hexagonal Ta4WN5 (tantalum tungsten nitride) (P-6m2) by HISS -> average DOS within approximately ±0.2 eV of the Fermi level 0.182 states/eV per atom
tetragonal Ba2LaNbO6 (barium lanthanum niobium oxide) (I4/m), uniaxially strained by -0.8% along [100] by PET-OMAD-S (machine-learned potential) -> strain energy Es 0.274 meV atom⁻¹, uniaxial stress (+ tensile, − compressive) -0.678 GPa
monoclinic Rb2AuCuSe2 (rubidium gold copper selenide) (C2/m) by evGW0@r²SCAN -> calculated band gap 2.43 eV
rock salt cadmium(II) sulfide (Fm-3m), uniaxially strained by +1% along [110] by r²SCAN -> strain energy Es 0.488 meV atom⁻¹, uniaxial stress (+ tensile, − compressive) 0.963 GPa
MnFeSi8 (Cmmm) by HSE12s (remark: doubtful: the cell isn't fully relaxed) -> average DOS within approximately ±0.2 eV of the Fermi level 0.156 states/eV per atom, spin polarization near the Fermi level -12.27 %, largest local spin magnetic moment μ_spin 2.391 μ_B
rhombohedral YGaH6 (yttrium gallium hydride) (R-3m) by PBEsol -> mean atomic volume 8.2 A^3/atom
rhombohedral RbRhSe2 (rubidium rhodium selenide) (R-3m) by PBEsol -> lowest zone-center optical phonon frequency (negative if imaginary) 74.70 cm^-1
InGaAlAs3 (Cm) by AM05 -> formation energy from the elements -0.33 eV atom⁻¹
orthorhombic Cd2HfO4 (cadmium hafnium oxide) (Cmmm) by PBEsol -> largest normal-mode wavenumber at the simulation cell's Brillouin-zone center 678.5 cm^-1
monoclinic PdPt3Ag intermetallic (C2/c) by r²SCAN -> formation energy from the elements 0.00 eV atom⁻¹
LaAu2ZnAl (I-4m2) by r²SCAN -> a-axis lattice constant 4.293 Å, c-axis length 11.39 Å, crystal density 9.893 g cm⁻³, mean nearest-neighbour distance 2.742 Å
CsAuZnTe2 (Cmme) by HSE06 -> calculated band gap 2.18 eV
MoRh2Cu (I4/mmm) by r²SCAN+SOC -> mean atomic volume 13.6 A^3/atom
trigonal SnZr3STe7 (P3m1), under biaxial strain of -3.6% in the (0001) plane, other dimensions fixed by MS-PBEl -> average DOS within approximately ±0.4 eV of the Fermi level 0.366 states/eV per atom
orthorhombic V9Ti2Re intermetallic (Cmmm), (010)-plane biaxial strain: +1% by PBEsol (remark: without LO-TO splitting) -> highest phonon wavenumber at q = 0 (without LO–TO splitting) 269 cm^-1
cubic Ag3SeO4F (P-43m) by PBEsol -> calculated band gap 0.00 eV
monoclinic HfVSi2O7 (C2), at p = 1.5 GPa by r²SCAN (remark: without LO-TO splitting) -> highest phonon wavenumber at q = 0 (without LO–TO splitting) 1200 cm^-1
orthorhombic MgO2 (magnesium dioxide) (Cmcm) by HSE06 -> mean atomic volume 10.2 A^3/atom
orthorhombic AtCl3 (Cmc21) by r²SCAN+D3(BJ) -> lowest zone-center optical phonon frequency (negative if imaginary) 27.59 cm^-1
tetragonal Rb2TeO4 (rubidium tellurate) (I4/mmm) by MACE-MPA-0 (machine-learned potential) -> B0 55 GPa
trigonal B3GaP4 (P3m1) by HSE06 -> isotropic shear modulus μ (Hill approximation) 120.8 GPa, Young's modulus (Voigt–Reuss–Hill average) 281.6 GPa, c11 307.5 GPa, c12 54.19 GPa, c13 35.90 GPa, c33 401.8 GPa
rhombohedral La2Al2S (lanthanum aluminum sulfide) (R-3m) by PET-MAD-S 1.6 (machine-learned potential) -> c44 42.70 GPa, Hill-averaged Poisson ratio 0.264, longitudinal acoustic velocity (polycrystalline average) 4.969 km s⁻¹, polycrystalline transverse sound velocity 2.813 km s⁻¹, Debye temperature ΘD from the average sound velocity 314.7 K
cubic ordered Mg0.25Zn0.75S (P-43m), using the Zn3CdS4 cell parameters by PBEsol (remark: without LO-TO splitting) -> highest phonon wavenumber at q = 0 (without LO–TO splitting) 348 cm^-1
Sc3SiTe2 (Immm) by SCAN -> average DOS within approximately ±0.2 eV of the Fermi level 0.394 states/eV per atom
MgZn3Se2Te2 (P3m1), -2.4% biaxial strain in the (0001) plane by PBEsol0 -> calculated min. direct gap 2.161 eV
RuAl2 (Cmcm) by r²SCAN -> polycrystalline transverse sound velocity 4.032 km s⁻¹, Debye temperature ΘD from the average sound velocity 557.4 K; vs experimental value: RuAl2 (orthorhombic TiSi2 type, Fddd): Debye temperature = 520 K (ceramic, from elastic constants, ultrasonic pulse echo)
TiNi4Cu (F-43m), on the lattice of ScNi4Cu by PBEsol (remark: without LO-TO splitting) -> highest phonon wavenumber at q = 0 (without LO–TO splitting) 413 cm^-1
antiperovskite Ca3NBi (Pm-3m) by PET-OMAD-S (machine-learned potential) -> average κL at 300 K 4.176 W/mK, lattice thermal conductivity (κxx + κyy + κzz)/3 at 300 K with one isotope per element 4.221 W/mK
orthorhombic CsKAu2Se2 (cesium potassium gold selenide) (Amm2) by r²SCAN -> calculated band gap 2.04 eV
hexagonal BaCuP (barium copper phosphide) (P63/mmc) by PBEsol (remark: doubtful) -> ρ(300 K) 47.8 μΩ-cm
Cu2ZnCdV2O8 (C2/m), +4.5% biaxial strain in the (001) plane by r²SCAN -> a-axis lattice constant 9.185 Å, cell length b 6.065 Å, c-axis length 6.143 Å, crystal density 5.190 g cm⁻³, mean nearest-neighbour distance 1.834 Å, shortest Zn nearest-neighbour distance 2.151 Å
trigonal Na2SnF6 (sodium hexafluorostannate(IV)) (P-31m), using the Na2TiF6 cell parameters by r²SCAN -> lowest zone-center optical phonon frequency (negative if imaginary) 63.37 cm^-1, average electronic part of the relative permittivity 1.988, static refractive index n(0) averaged over directions 1.410, optical anisotropy Δn (ne − no) -0.002